Relaxed structures from a DFT study of Mo on C's site in Si2CN4 (Aea2)

They can include metastable forms and reference structures, such as a clean host or a free molecule. Learned potentials proposed many of the starting structures, and made any amorphous part.

A periodic cell (C11MoN48Si24, atomic moments summing to 1.5 μB), relaxed in r2SCAN with forces of up to 0.15 eV/Å left:
84
Lattice="10.9346 0 0 5.4673 -6.963 -7.2743 5.4673 6.963 -7.2743" pbc="T T T"
C 16.434 -0.021 -14.316
Mo 11.594 0.15 -13.602
N 13.15 1.09 -12.09
N 19.295 -1.225 -11.864
C 13.681 -0.014 -11.936
C 19.149 -0.028 -11.88
N 14.048 -1.145 -11.81
N 18.995 1.167 -11.822
Si 13.177 -4.163 -9.713
Si 7.685 -4.112 -9.699
Si 10.449 -2.834 -9.727
Si 15.874 -2.794 -9.73
Si 11.447 2.832 -9.721
Si 16.957 2.824 -9.705
Si 14.205 4.101 -9.709
Si 8.73 4.172 -9.705
N 10.844 -1.204 -9.497
N 16.104 -1.141 -9.537
C 10.949 -0.002 -9.528
C 16.388 0.025 -9.497
N 11.062 1.199 -9.511
N 16.651 1.196 -9.407
N 11.659 -3.806 -8.96
N 17.147 -3.625 -8.964
N 8.938 -3.174 -8.968
N 14.385 -3.198 -8.956
N 12.969 3.152 -8.964
N 15.711 3.746 -8.955
N 10.243 3.795 -8.953
N 7.521 3.208 -8.949
Si 11.497 -4.168 -7.285
Si 5.943 -3.965 -7.3
Si 8.771 -2.806 -7.297
Si 14.174 -2.792 -7.292
Si 7.699 2.794 -7.289
Si 13.13 2.791 -7.288
Si 15.904 4.037 -7.26
Si 10.416 4.136 -7.278
N 16.2 -5.481 -7.093
N 13.558 -1.229 -7.113
C 8.334 0.02 -7.085
C 13.558 -0.024 -7.095
N 8.281 1.224 -7.079
N 11.078 -5.784 -7.014
N 8.409 -1.182 -7.032
N 13.535 1.178 -7.023
N 10.847 5.743 -7.001
N 5.521 5.556 -6.855
N 7.505 -3.718 -6.551
N 6.152 2.957 -6.55
N 13.02 -3.839 -6.535
N 10.273 -3.198 -6.538
N 15.726 -2.901 -6.54
N 11.611 3.131 -6.537
N 14.357 3.737 -6.543
N 8.875 3.835 -6.537
Si 13.16 -4.177 -4.854
Si 7.617 -4.116 -4.894
Si 10.405 -2.868 -4.856
Si 11.501 2.766 -4.856
Si 8.791 4.126 -4.858
Si 14.224 4.119 -4.875
Si 4.907 -2.734 -4.838
Si 6.039 2.789 -4.849
N 10.664 -1.227 -4.556
C 10.912 -0.046 -4.6
N 11.148 1.136 -4.587
N 5.228 -1.149 -4.388
C 5.494 0.022 -4.441
N 5.765 1.193 -4.402
N 11.641 -3.806 -4.112
N 6.137 -3.73 -4.12
N 8.906 -3.321 -4.101
N 3.412 -3.174 -4.105
N 13.015 3.141 -4.116
N 7.537 3.241 -4.105
N 10.282 3.739 -4.116
N 4.808 3.763 -4.127
N 8.338 -1.232 -2.267
C 8.224 -0.03 -2.272
N 2.902 -1.161 -2.182
C 2.708 0.028 -2.174
N 8.09 1.168 -2.25
N 2.509 1.217 -2.094

A periodic cell (C11MoN48Si24, atomic moments summing to 1.5 μB), relaxed in r2SCAN with forces of up to 0.28 eV/Å left:
84
Lattice="10.9346 0 0 5.4673 -6.963 -7.2743 5.4673 6.963 -7.2743" pbc="T T T"
C 16.432 -0.027 -14.333
Mo 11.41 0.033 -13.2
C 13.451 -0.089 -12.121
N 13.04 1.105 -11.973
N 19.27 -1.276 -11.852
C 19.106 -0.081 -11.871
N 14.127 -1.083 -11.839
N 18.949 1.115 -11.82
Si 7.696 -4.145 -9.689
Si 13.178 -4.147 -9.724
Si 10.445 -2.839 -9.737
Si 15.891 -2.813 -9.716
Si 16.932 2.81 -9.694
Si 11.437 2.85 -9.72
Si 8.709 4.144 -9.71
Si 14.194 4.109 -9.705
N 10.863 -1.194 -9.607
C 10.938 0.012 -9.564
N 16.213 -1.182 -9.466
C 16.383 0.008 -9.464
N 11.02 1.215 -9.51
N 16.546 1.2 -9.396
N 11.661 -3.792 -8.962
N 17.138 -3.708 -8.957
N 8.934 -3.164 -8.968
N 14.389 -3.197 -8.954
N 7.511 3.17 -8.951
N 12.958 3.153 -8.96
N 10.228 3.805 -8.953
N 15.71 3.778 -8.942
Si 11.491 -4.178 -7.291
Si 6.007 -4.016 -7.283
Si 8.789 -2.798 -7.29
Si 14.184 -2.842 -7.284
Si 7.703 2.799 -7.283
Si 13.096 2.752 -7.293
Si 10.411 4.138 -7.276
Si 15.862 4.015 -7.24
C 13.554 -0.072 -7.08
C 8.341 0.029 -7.069
N 13.465 1.128 -7.069
N 11.036 -5.786 -7.048
N 5.521 -5.587 -6.966
N 13.617 -1.274 -7.034
N 8.44 -1.171 -7.04
N 8.267 1.23 -7.04
N 10.891 5.733 -7.008
N 5.309 5.566 -6.707
N 6.156 2.989 -6.553
N 13.019 -3.888 -6.536
N 7.539 -3.705 -6.534
N 10.291 -3.188 -6.534
N 15.728 -3.02 -6.541
N 11.589 3.11 -6.532
N 14.332 3.663 -6.529
N 8.871 3.85 -6.542
Si 7.61 -4.13 -4.875
Si 6.054 2.783 -4.851
Si 14.202 4.064 -4.867
Si 8.789 4.186 -4.862
Si 13.142 -4.217 -4.849
Si 10.406 -2.878 -4.846
Si 4.885 -2.755 -4.848
Si 11.473 2.755 -4.847
C 10.906 -0.058 -4.583
N 11.11 1.13 -4.572
N 10.691 -1.244 -4.534
N 5.092 -1.121 -4.507
C 5.47 0.021 -4.512
N 5.845 1.163 -4.441
N 11.631 -3.829 -4.104
N 6.139 -3.676 -4.103
N 8.906 -3.316 -4.092
N 3.404 -3.226 -4.104
N 12.997 3.099 -4.105
N 7.535 3.277 -4.108
N 4.791 3.716 -4.126
N 10.276 3.752 -4.108
N 8.308 -1.223 -2.275
C 8.212 -0.019 -2.282
N 8.098 1.182 -2.257
N 2.832 -1.197 -2.202
C 2.709 0.002 -2.17
N 2.586 1.199 -2.075

A periodic cell (C11MoN48Si24, charge -1, atomic moments summing to 0.7 μB), relaxed in r2SCAN with forces of up to 0.22 eV/Å left:
84
Lattice="10.9346 0 0 5.4673 -6.963 -7.2743 5.4673 6.963 -7.2743" pbc="T T T"
C 16.409 0.001 -14.301
N 13.705 -1.163 -11.875
N 19.252 -1.217 -11.876
C 13.649 0.044 -11.93
C 19.181 -0.01 -11.878
N 13.599 1.249 -11.925
N 19.093 1.194 -11.811
Si 7.603 -4.209 -9.665
Si 13.148 -4.204 -9.702
Si 10.408 -2.886 -9.703
Si 15.827 -2.749 -9.682
Si 11.436 2.78 -9.706
Si 16.998 2.793 -9.7
Si 14.19 4.053 -9.688
Si 8.768 4.306 -9.67
C 10.903 -0.054 -9.487
C 16.436 0.021 -9.46
N 11.047 1.144 -9.48
N 10.755 -1.251 -9.433
N 15.936 -1.078 -9.433
N 16.936 1.118 -9.434
N 15.656 3.549 -8.954
N 11.641 -3.833 -8.943
N 17.106 -3.573 -8.908
N 8.918 -3.312 -8.941
N 14.351 -3.24 -8.935
N 12.953 3.103 -8.944
N 7.509 3.337 -8.938
N 10.255 3.764 -8.932
Si 11.477 -4.158 -7.254
Si 14.177 -2.842 -7.268
Si 8.803 -2.749 -7.307
N 8.537 -1.084 -7.268
Si 13.106 2.771 -7.259
Si 7.689 2.899 -7.288
Si 15.85 4.054 -7.308
Si 10.419 4.155 -7.272
N 16.205 5.677 -7.334
Si 6.045 -3.968 -7.219
C 8.328 0.099 -7.186
N 13.635 -1.255 -7.069
C 13.556 -0.054 -7.051
N 8.139 1.283 -7.069
N 11.016 -5.758 -6.973
N 13.453 1.145 -6.976
N 10.873 5.762 -7.004
N 5.834 -5.564 -6.746
N 13.008 -3.857 -6.511
N 7.543 -3.528 -6.481
N 10.3 -3.123 -6.519
N 15.703 -3.043 -6.511
N 6.162 3.14 -6.52
N 11.602 3.16 -6.506
N 14.343 3.707 -6.515
N 8.894 3.858 -6.513
Si 7.672 -4.092 -4.873
Si 13.188 -4.154 -4.821
Si 4.942 -2.779 -4.822
Si 10.427 -2.817 -4.825
Si 6.007 2.812 -4.849
Si 11.436 2.833 -4.827
Si 14.187 4.112 -4.849
Si 8.712 4.194 -4.838
N 5.452 -1.192 -4.571
C 5.524 0.007 -4.569
C 10.89 0.016 -4.582
N 10.952 1.221 -4.592
N 10.812 -1.189 -4.5
N 5.624 1.208 -4.518
N 6.154 -3.785 -4.094
N 11.644 -3.815 -4.104
N 8.903 -3.168 -4.096
N 3.422 -3.114 -4.079
N 12.969 3.136 -4.083
N 7.524 3.173 -4.096
N 4.779 3.774 -4.11
N 10.243 3.858 -4.092
N 3.223 -0.986 -2.229
C 8.191 -0.081 -2.197
N 8.026 1.117 -2.208
N 8.358 -1.274 -2.134
N 2.021 1.09 -2.039
C 2.354 -0.176 -1.744
Mo 11.46 0.178 -0.758

A periodic cell (C11MoN48Si24, charge -2), relaxed in r2SCAN with forces of up to 0.27 eV/Å left:
84
Lattice="10.9346 0 0 5.4673 -6.963 -7.2743 5.4673 6.963 -7.2743" pbc="T T T"
Mo 20.571 -0.016 -14.382
C 16.393 0.033 -14.326
C 19.474 -0.017 -12.447
N 19.057 1.117 -11.953
N 19.229 -1.188 -11.911
N 13.86 -1.137 -11.839
C 13.729 0.064 -11.848
N 13.625 1.27 -11.788
Si 13.146 -4.28 -9.703
Si 7.689 -4.123 -9.694
Si 10.426 -2.8 -9.704
Si 15.86 -2.847 -9.689
Si 16.973 2.76 -9.707
Si 11.487 2.866 -9.7
Si 8.725 4.141 -9.705
Si 14.263 4.296 -9.602
C 10.961 0.031 -9.469
N 11.178 1.219 -9.451
N 10.761 -1.159 -9.414
N 16.089 -1.201 -9.409
C 16.411 -0.041 -9.439
N 16.707 1.124 -9.387
N 11.64 -3.768 -8.947
N 17.13 -3.727 -8.93
N 14.379 -3.296 -8.937
N 8.921 -3.185 -8.928
N 7.535 3.17 -8.937
N 12.976 3.302 -8.948
N 15.742 3.676 -8.948
N 10.241 3.791 -8.941
Si 11.481 -4.113 -7.272
Si 8.74 -2.828 -7.256
Si 14.195 -2.826 -7.292
Si 7.714 2.799 -7.266
Si 13.13 2.833 -7.294
Si 15.926 4.047 -7.262
Si 10.402 4.171 -7.269
Si 5.959 -4.081 -7.247
C 13.547 -0.023 -7.177
N 13.358 1.165 -7.171
N 13.701 -1.216 -7.146
C 8.288 0 -7.054
N 8.264 1.205 -7.054
N 11.065 -5.734 -7.009
N 16.166 -5.577 -6.991
N 8.326 -1.206 -6.995
N 10.772 5.8 -7.042
N 5.388 5.619 -6.851
N 7.516 -3.791 -6.503
N 12.991 -3.78 -6.527
N 10.257 -3.158 -6.494
N 15.742 -2.982 -6.521
N 6.187 3.013 -6.524
N 11.627 3.217 -6.517
N 14.408 3.621 -6.506
N 8.886 3.828 -6.512
Si 13.189 -4.268 -4.865
Si 14.215 4.192 -4.875
Si 7.702 -4.076 -4.806
Si 4.92 -2.772 -4.822
Si 10.445 -2.808 -4.809
Si 6.01 2.812 -4.831
Si 11.492 2.847 -4.841
Si 8.726 4.176 -4.83
N 10.92 -1.196 -4.565
C 11.003 0.008 -4.609
N 11.104 1.21 -4.607
C 5.435 0.017 -4.491
N 5.559 1.211 -4.525
N 5.283 -1.178 -4.395
N 6.159 -3.754 -4.104
N 11.64 -3.847 -4.11
N 3.412 -3.19 -4.098
N 8.886 -3.025 -4.056
N 7.522 3.194 -4.09
N 13.008 3.172 -4.095
N 4.8 3.8 -4.096
N 10.253 3.794 -4.098
N 7.884 1.006 -2.417
N 2.88 -1.191 -2.165
C 2.718 0.004 -2.175
N 2.558 1.2 -2.134
N 8.743 -1.091 -1.597
C 8.497 0.228 -1.585

A periodic cell (C11MoN48Si24, charge -2), relaxed in r2SCAN with forces of up to 0.30 eV/Å left:
84
Lattice="10.9346 0 0 5.4673 -6.963 -7.2743 5.4673 6.963 -7.2743" pbc="T T T"
C 16.399 0.001 -14.309
C 19.419 0.007 -12.436
N 13.724 -1.273 -11.864
N 19.265 -1.18 -11.901
C 13.596 -0.07 -11.933
N 13.466 1.13 -11.941
N 19.009 1.126 -11.896
Si 14.207 4.25 -9.778
Si 7.696 -4.104 -9.717
Si 10.477 -2.829 -9.72
Si 15.883 -2.769 -9.735
Si 11.49 2.843 -9.738
Si 16.944 2.852 -9.733
Si 8.742 4.156 -9.731
Si 13.23 -4.303 -9.625
N 16.141 -1.118 -9.538
C 11.004 -0.004 -9.49
C 16.371 0.061 -9.499
N 11.152 1.195 -9.499
N 10.874 -1.203 -9.408
N 16.56 1.245 -9.382
N 11.671 -3.845 -8.971
N 17.15 -3.64 -8.97
N 8.958 -3.191 -8.97
N 14.389 -3.156 -8.972
N 7.521 3.211 -8.965
N 12.989 3.255 -8.99
N 10.248 3.773 -8.965
N 15.723 3.821 -8.996
Si 11.533 -4.16 -7.288
Si 5.971 -4.002 -7.293
Si 8.787 -2.832 -7.299
Si 14.218 -2.768 -7.296
Si 7.676 2.817 -7.301
Si 13.142 2.84 -7.327
Si 10.405 4.137 -7.288
Si 15.868 4.128 -7.298
N 13.395 1.186 -7.173
Mo 14.981 -6.747 -7.136
N 13.648 -1.2 -7.072
C 8.236 -0.01 -7.095
C 13.544 -0.003 -7.146
N 8.05 1.18 -7.09
N 11.122 -5.774 -6.967
N 8.42 -1.201 -7.045
N 10.723 5.777 -7.047
N 16.042 5.762 -6.992
N 5.253 -5.447 -6.946
N 7.541 -3.775 -6.569
N 10.304 -3.187 -6.559
N 15.782 -2.868 -6.553
N 13.044 -3.788 -6.548
N 6.187 3.173 -6.531
N 11.641 3.202 -6.542
N 8.906 3.747 -6.527
N 14.393 3.655 -6.529
Si 7.683 -4.174 -4.9
Si 13.21 -4.248 -4.874
Si 10.446 -2.851 -4.878
Si 6.031 2.803 -4.852
Si 11.515 2.824 -4.864
Si 14.231 4.205 -4.884
Si 4.949 -2.759 -4.842
Si 8.731 4.075 -4.84
C 10.962 -0.011 -4.657
N 10.803 -1.206 -4.641
N 5.554 1.2 -4.649
N 11.125 1.187 -4.631
C 5.43 0.009 -4.528
N 5.267 -1.172 -4.351
N 6.179 -3.765 -4.142
N 11.674 -3.798 -4.135
N 3.443 -3.186 -4.119
N 8.933 -3.25 -4.149
N 7.581 3.019 -4.077
N 13.032 3.162 -4.124
N 4.84 3.805 -4.117
N 10.276 3.784 -4.125
N 8.307 -1.078 -2.558
N 2.912 -1.17 -2.195
C 2.713 0.02 -2.19
N 2.51 1.209 -2.131
C 8.574 -0.135 -1.713
N 8.268 1.167 -1.648

A periodic cell (C11MoN48Si24, charge -2, atomic moments summing to 1.5 μB), relaxed in r2SCAN with forces of up to 0.21 eV/Å left:
84
Lattice="10.9346 0 0 5.4673 -6.963 -7.2743 5.4673 6.963 -7.2743" pbc="T T T"
C 16.383 0.04 -14.316
Mo 20.647 -0.011 -14.322
C 19.319 0.042 -12.421
N 19.314 -1.198 -12.111
C 13.705 0.058 -11.859
N 18.967 1.133 -11.865
N 13.838 -1.143 -11.837
N 13.597 1.263 -11.808
Si 13.175 -4.3 -9.682
Si 7.691 -4.101 -9.69
Si 10.447 -2.817 -9.707
Si 15.857 -2.827 -9.687
Si 16.974 2.78 -9.705
Si 11.477 2.855 -9.707
Si 8.732 4.16 -9.701
Si 14.232 4.28 -9.599
C 10.941 0.022 -9.498
C 16.429 -0.026 -9.458
N 11.102 1.217 -9.484
N 10.781 -1.173 -9.446
N 16.083 -1.178 -9.418
N 16.764 1.128 -9.426
N 12.977 3.222 -8.958
N 15.72 3.644 -8.954
N 11.654 -3.782 -8.945
N 17.14 -3.69 -8.932
N 14.382 -3.265 -8.934
N 8.936 -3.175 -8.934
N 7.536 3.195 -8.939
N 10.246 3.802 -8.943
Si 11.485 -4.121 -7.271
Si 8.761 -2.813 -7.26
Si 14.199 -2.829 -7.286
Si 7.728 2.805 -7.272
Si 13.111 2.796 -7.3
Si 15.921 3.995 -7.271
Si 10.403 4.18 -7.269
Si 5.972 -4.043 -7.247
N 13.643 -1.248 -7.102
C 13.489 -0.055 -7.134
C 8.331 0.018 -7.077
N 13.282 1.128 -7.118
N 8.316 1.223 -7.086
N 11.03 -5.725 -6.988
N 5.307 -5.555 -7.017
N 8.363 -1.186 -7.016
N 10.768 5.807 -7.028
N 5.418 5.554 -6.895
N 7.53 -3.757 -6.503
N 13.013 -3.823 -6.527
N 10.278 -3.138 -6.496
N 15.747 -2.948 -6.519
N 6.197 2.967 -6.528
N 11.624 3.226 -6.514
N 14.411 3.549 -6.509
N 8.887 3.839 -6.51
Si 13.164 -4.213 -4.854
Si 14.244 4.14 -4.906
Si 7.702 -4.073 -4.813
Si 4.929 -2.764 -4.821
Si 10.43 -2.788 -4.807
Si 6.031 2.793 -4.83
Si 11.488 2.865 -4.838
Si 8.721 4.176 -4.826
N 10.888 -1.172 -4.559
C 10.997 0.03 -4.592
N 11.13 1.228 -4.58
C 5.442 0.011 -4.457
N 5.578 1.203 -4.489
N 5.271 -1.179 -4.358
N 6.158 -3.755 -4.109
N 11.637 -3.812 -4.106
N 3.417 -3.188 -4.098
N 8.886 -3.043 -4.059
N 7.537 3.173 -4.081
N 13.002 3.226 -4.088
N 4.811 3.79 -4.103
N 10.255 3.816 -4.097
N 7.941 1.018 -2.319
N 2.899 -1.169 -2.178
C 2.723 0.024 -2.193
N 2.556 1.218 -2.166
N 8.616 -1.162 -1.649
C 8.528 0.166 -1.52

A periodic cell (C11MoN48Si24, charge -3, atomic moments summing to 0.7 μB), relaxed in r2SCAN with forces of up to 0.14 eV/Å left:
84
Lattice="10.9346 0 0 5.4673 -6.963 -7.2743 5.4673 6.963 -7.2743" pbc="T T T"
Mo 12.142 0.019 -14.372
C 16.423 -0.036 -14.332
C 13.349 0.018 -12.548
N 13.58 1.2 -11.983
N 13.741 -1.097 -11.947
C 19.11 -0.04 -11.874
N 19.218 -1.245 -11.83
N 18.974 1.16 -11.844
Si 13.146 -4.149 -9.72
Si 10.398 -2.85 -9.717
Si 15.825 -2.75 -9.724
Si 11.434 2.818 -9.729
Si 16.955 2.84 -9.701
Si 14.184 4.108 -9.704
Si 8.711 4.319 -9.697
Si 7.628 -4.263 -9.612
N 10.77 -1.212 -9.496
C 10.937 -0.018 -9.507
C 16.379 0.047 -9.466
N 16.011 -1.096 -9.418
N 11.085 1.178 -9.44
N 16.772 1.185 -9.43
N 11.631 -3.797 -8.952
N 17.085 -3.604 -8.966
N 8.901 -3.22 -8.967
N 10.227 3.784 -8.963
N 14.338 -3.189 -8.948
N 12.938 3.184 -8.944
N 7.493 3.293 -8.948
N 15.667 3.685 -8.943
Si 11.474 -4.176 -7.278
Si 5.956 -3.981 -7.278
Si 8.761 -2.8 -7.304
Si 14.151 -2.799 -7.283
Si 7.677 2.84 -7.302
Si 13.111 2.818 -7.272
Si 10.384 4.121 -7.287
Si 15.902 4.054 -7.256
C 8.383 0.053 -7.166
N 8.198 1.24 -7.159
N 13.536 -1.221 -7.102
N 8.619 -1.125 -7.132
C 13.532 -0.016 -7.096
N 11.116 -5.804 -7.041
N 13.506 1.188 -7.033
N 5.601 5.554 -7.006
N 10.844 5.729 -7.021
N 5.519 -5.523 -6.893
N 12.992 -3.834 -6.52
N 7.467 -3.546 -6.515
N 10.257 -3.218 -6.525
N 15.68 -2.936 -6.539
N 6.128 2.948 -6.533
N 11.597 3.147 -6.508
N 14.342 3.75 -6.51
N 8.874 3.802 -6.541
Si 7.659 -4.19 -4.907
Si 8.669 4.299 -4.879
Si 13.157 -4.156 -4.834
Si 4.927 -2.786 -4.841
Si 10.383 -2.845 -4.85
Si 6.018 2.778 -4.834
Si 11.422 2.824 -4.815
Si 14.171 4.083 -4.826
N 10.769 -1.204 -4.618
C 10.88 -0.003 -4.611
N 10.968 1.202 -4.564
N 5.39 -1.194 -4.506
C 5.505 0 -4.47
N 5.654 1.193 -4.37
N 6.137 -3.782 -4.116
N 11.623 -3.792 -4.109
N 3.411 -3.154 -4.097
N 8.868 -3.166 -4.106
N 12.973 3.072 -4.072
N 7.526 3.19 -4.111
N 4.777 3.76 -4.119
N 10.221 3.858 -4.126
N 3.031 -0.993 -2.353
C 8.222 -0.016 -2.188
N 8.039 1.176 -2.196
N 8.394 -1.209 -2.136
N 2.285 1.168 -1.689
C 2.423 -0.162 -1.537

A periodic cell (C11MoN48Si24, charge -3, atomic moments summing to 0.8 μB), relaxed in r2SCAN with forces of up to 0.26 eV/Å left:
84
Lattice="10.9346 0 0 5.4673 -6.963 -7.2743 5.4673 6.963 -7.2743" pbc="T T T"
C 16.441 -0.021 -14.421
Mo 11.328 0.035 -12.705
C 13.289 -0.139 -12.123
N 13.27 1.181 -11.973
N 19.16 -1.348 -11.856
N 14.25 -0.982 -11.85
C 19.027 -0.149 -11.885
N 18.834 1.045 -11.856
C 10.963 0.032 -10.432
Si 10.433 -2.725 -9.8
N 10.773 -1.13 -9.819
Si 11.442 2.743 -9.805
Si 7.685 -4.187 -9.659
Si 13.157 -4.066 -9.737
Si 15.914 -2.833 -9.686
N 11.06 1.148 -9.723
Si 16.898 2.817 -9.664
Si 8.723 4.069 -9.717
Si 14.194 4.154 -9.689
N 16.365 -1.213 -9.403
C 16.398 -0.007 -9.445
N 16.45 1.2 -9.395
N 11.649 -3.718 -8.972
N 8.92 -3.176 -8.981
N 12.952 3.184 -8.973
N 10.232 3.732 -8.972
N 17.095 -3.833 -8.918
N 14.383 -3.149 -8.947
N 7.503 3.127 -8.947
N 15.725 3.85 -8.905
Si 11.491 -4.151 -7.321
Si 8.793 -2.8 -7.309
Si 14.178 -2.812 -7.273
Si 7.712 2.811 -7.263
Si 13.079 2.774 -7.319
Si 10.399 4.123 -7.312
Si 5.981 -4.091 -7.185
Si 15.887 4.112 -7.164
N 11.076 -5.782 -7.125
C 13.48 -0.062 -7.089
C 8.4 0.044 -7.066
N 13.41 1.137 -7.059
N 10.89 5.74 -7.146
N 13.533 -1.266 -7.038
N 8.534 -1.15 -7.038
N 8.281 1.242 -7.014
N 5.468 -5.535 -6.573
N 15.728 -2.926 -6.558
N 6.156 2.975 -6.561
N 13.017 -3.884 -6.535
N 7.544 -3.662 -6.541
N 10.289 -3.209 -6.526
N 11.588 3.149 -6.519
N 14.32 3.66 -6.538
N 8.877 3.869 -6.538
N 5.335 5.54 -6.391
Si 13.134 -4.262 -4.854
Si 7.653 -4.149 -4.879
Si 4.895 -2.737 -4.854
Si 6.065 2.771 -4.856
Si 14.184 4.002 -4.864
Si 10.42 -2.882 -4.843
Si 11.434 2.777 -4.842
Si 8.78 4.329 -4.848
N 10.833 -1.256 -4.574
C 10.923 -0.055 -4.63
N 11.009 1.148 -4.624
N 4.931 -1.067 -4.485
C 5.465 0.016 -4.525
N 5.998 1.1 -4.504
N 11.632 -3.843 -4.084
N 6.207 -3.534 -4.118
N 3.418 -3.292 -4.114
N 8.922 -3.213 -4.081
N 12.96 3.047 -4.084
N 7.527 3.327 -4.121
N 4.723 3.541 -4.116
N 10.26 3.762 -4.083
N 2.823 -1.263 -2.214
N 8.349 -1.154 -2.219
C 2.715 -0.06 -2.179
C 8.222 0.048 -2.249
N 8.084 1.249 -2.248
N 2.608 1.141 -2.098

A periodic cell (C11MoN48Si24, charge -4), relaxed in r2SCAN with forces of up to 0.22 eV/Å left:
84
Lattice="10.9346 0 0 5.4673 -6.963 -7.2743 5.4673 6.963 -7.2743" pbc="T T T"
C 16.379 0.004 -14.258
N 13.683 -1.225 -11.855
N 19.365 -1.16 -11.929
C 13.543 -0.028 -11.924
C 19.225 0.038 -11.927
N 13.395 1.169 -11.923
N 19.089 1.235 -11.857
Si 13.191 -4.35 -9.675
Si 7.661 -4.111 -9.697
Si 10.452 -2.849 -9.683
Si 15.798 -2.736 -9.727
Si 16.968 2.745 -9.728
Si 11.38 2.859 -9.684
Si 14.17 4.12 -9.698
Si 8.642 4.36 -9.675
N 10.872 -1.203 -9.452
N 15.775 -1.037 -9.521
C 10.916 0.005 -9.479
C 16.385 0.004 -9.542
N 16.994 1.046 -9.519
N 10.959 1.213 -9.452
N 17.17 -3.381 -8.957
N 15.595 3.386 -8.958
N 11.651 -3.838 -8.929
N 14.346 -3.239 -8.942
N 8.935 -3.141 -8.936
N 12.896 3.153 -8.937
N 7.483 3.252 -8.942
N 10.18 3.846 -8.93
N 16.422 -5.585 -7.441
Si 5.971 -4.004 -7.362
Si 15.862 4.004 -7.362
N 16.349 5.584 -7.445
Si 8.76 -2.793 -7.259
Si 14.169 -2.842 -7.289
Si 7.663 2.848 -7.291
Si 13.07 2.801 -7.261
Si 11.443 -4.134 -7.238
Si 10.387 4.141 -7.239
N 13.667 -1.236 -7.061
C 8.259 0.04 -7.072
C 13.573 -0.034 -7.071
N 8.173 1.242 -7.08
N 8.341 -1.161 -7.028
N 13.48 1.166 -7.041
N 11.011 -5.755 -6.929
N 10.812 5.763 -6.931
N 12.982 -3.819 -6.513
N 7.49 -3.723 -6.534
N 10.273 -3.096 -6.48
N 15.694 -3.063 -6.516
N 6.137 3.06 -6.515
N 11.559 3.106 -6.479
N 14.343 3.725 -6.532
N 8.848 3.824 -6.512
Si 7.625 -4.132 -4.87
Si 14.207 4.141 -4.87
Si 13.14 -4.115 -4.828
Si 4.9 -2.785 -4.831
Si 5.996 2.794 -4.827
Si 8.692 4.124 -4.827
Si 10.405 -2.675 -4.741
Si 11.427 2.684 -4.74
N 5.373 -1.194 -4.547
C 5.449 0.006 -4.542
N 5.525 1.207 -4.514
N 10.755 -1.165 -4.229
N 11.076 1.174 -4.227
N 6.099 -3.794 -4.101
N 11.604 -3.833 -4.121
N 8.858 -3.233 -4.112
N 3.385 -3.103 -4.082
N 7.513 3.114 -4.081
N 12.973 3.244 -4.111
N 4.798 3.808 -4.101
N 10.228 3.842 -4.12
C 10.919 0.004 -3.633
N 8.364 -1.256 -2.159
N 2.852 -1.019 -2.211
N 8.059 1.031 -2.215
N 2.534 1.266 -2.161
C 2.079 0.037 -2.077
C 8.824 -0.029 -2.076
Mo 10.919 0.001 -1.322

A periodic cell (C11MoN48Si24, charge -3, atomic moments summing to 0.7 μB), relaxed in r2SCAN with forces of up to 0.13 eV/Å left:
84
Lattice="10.9346 0 0 5.4673 -6.963 -7.2743 5.4673 6.963 -7.2743" pbc="T T T"
C 16.388 0.042 -14.326
Mo 20.66 0 -14.348
C 19.448 -0.009 -12.526
N 19.221 -1.191 -11.956
C 13.709 0.059 -11.861
N 19.048 1.104 -11.926
N 13.853 -1.14 -11.834
N 13.596 1.264 -11.812
Si 13.162 -4.295 -9.682
Si 7.687 -4.108 -9.692
Si 10.431 -2.807 -9.714
Si 15.859 -2.835 -9.688
Si 16.974 2.767 -9.71
Si 11.479 2.863 -9.705
Si 8.723 4.149 -9.707
Si 14.247 4.288 -9.6
C 10.938 0.029 -9.494
C 16.429 -0.035 -9.453
N 11.127 1.22 -9.481
N 10.765 -1.163 -9.428
N 16.078 -1.186 -9.423
N 16.75 1.121 -9.396
N 12.973 3.245 -8.956
N 15.724 3.636 -8.95
N 11.644 -3.767 -8.949
N 17.138 -3.695 -8.929
N 14.379 -3.265 -8.936
N 8.928 -3.18 -8.929
N 7.532 3.187 -8.935
N 10.239 3.8 -8.942
Si 11.492 -4.113 -7.275
Si 8.763 -2.813 -7.258
Si 14.193 -2.823 -7.286
Si 7.718 2.806 -7.267
Si 13.114 2.819 -7.296
Si 15.914 4.004 -7.26
Si 10.398 4.181 -7.269
Si 5.967 -4.042 -7.237
C 13.494 -0.037 -7.153
N 13.657 -1.228 -7.125
C 8.338 0.022 -7.077
N 13.282 1.144 -7.142
N 8.323 1.227 -7.079
N 11.036 -5.724 -7.01
N 5.326 -5.535 -6.966
N 8.374 -1.182 -7.016
N 10.756 5.811 -7.042
N 5.416 5.544 -6.869
N 13.002 -3.796 -6.528
N 7.529 -3.74 -6.498
N 10.276 -3.146 -6.496
N 15.744 -2.925 -6.522
N 6.188 2.954 -6.527
N 11.617 3.225 -6.514
N 14.401 3.569 -6.501
N 8.881 3.843 -6.51
Si 13.2 -4.29 -4.864
Si 14.21 4.201 -4.889
Si 7.702 -4.067 -4.813
Si 4.919 -2.763 -4.821
Si 10.449 -2.813 -4.805
Si 6.011 2.804 -4.828
Si 11.488 2.854 -4.837
Si 8.716 4.171 -4.824
N 10.911 -1.192 -4.567
C 10.996 0.012 -4.605
N 11.104 1.213 -4.604
C 5.435 0.015 -4.456
N 5.56 1.208 -4.49
N 5.277 -1.177 -4.354
N 11.648 -3.844 -4.111
N 6.161 -3.744 -4.106
N 3.412 -3.182 -4.099
N 8.897 -3.048 -4.06
N 7.524 3.178 -4.081
N 13.002 3.175 -4.093
N 4.798 3.792 -4.1
N 10.247 3.8 -4.096
N 7.913 1.019 -2.338
N 2.889 -1.178 -2.17
C 2.717 0.016 -2.175
N 2.554 1.21 -2.136
N 8.652 -1.144 -1.674
C 8.515 0.185 -1.52
